Calculated properties

Crystal, Space group, Case, Method, Remark, Calculated optical bandgap [eV], expt.
half-Heusler HoNiSb, -, single point on the r2SCAN geometry, "G0W0 and the Wannier-Mott model, for the lowest exciton, which may be dark or indirect", "estimated for the indirect exciton, with the direct one at 1.44 eV, and with the binding by the Wannier–Mott model; 4f levels left out", 0.54, band gap 0.15 eV (thermal activation gap)
CuNb3O8, "P2_1/c, no. 14", single point on the r2SCAN geometry, "G0W0 and the Bethe-Salpeter equation, for the lowest exciton, which may be dark or indirect", "estimated for the indirect exciton, with the direct one at 1.01 eV", 0.96, band gap 1.3 eV (300 K)
macedonite (PbTiO3), -, single point on the r2SCAN geometry, "G0W0 and the Bethe-Salpeter equation, for the lowest exciton, which may be dark or indirect", "estimated for the indirect exciton, with the direct one at 4.07 eV", 3.09, -
pyrite-type RuSe2, -, single point on the r2SCAN geometry, "G0W0 and the Wannier-Mott model, for the lowest exciton, which may be dark or indirect", "estimated for the indirect exciton, with the direct one at 0.99 eV, and with the binding by the Wannier–Mott model", 0.74, "optical gap 1.0 eV (pyrite, polycrystal)"
Ba3V2O8, R-3m, on the r2SCAN structure, "G0W0 and the Bethe-Salpeter equation, for the lowest exciton, which may be dark or indirect", "estimated for the indirect exciton, with the direct one at 4.01 eV", 3.81, "optical gap 4.0 eV (rhombohedral, fundamental absorption boundary, optical absorption)"
BaCuTeF, "P4/nmm, no. 129", single point on the r2SCAN geometry, "G0W0 and the Wannier-Mott model, for the lowest exciton, which may be dark or indirect", with the binding by the Wannier–Mott model, 2.12, "band gap 2.3 eV (298 K, bulk sample)"
BiCu3S3, "P2_12_12_1, no. 19", single point on the r2SCAN geometry, "G0W0 and the Wannier-Mott model, for the lowest exciton, which may be dark or indirect", "estimated for the indirect exciton, with the direct one at 1.67 eV, and with the binding by the Wannier–Mott model", 1.54, "optical gap 1.4 eV (direct forbidden Tauc fit, optical absorption)"
Ag2MoO4, Fd-3m, on the r2SCAN structure, "G0W0 and the Bethe-Salpeter equation, for the lowest exciton, which may be dark or indirect", -, 3.38, "optical gap 3.38 eV (the highest of five samples, the lowest being 3.30 eV, at an unstated temperature, by diffuse reflectance, on a powder)"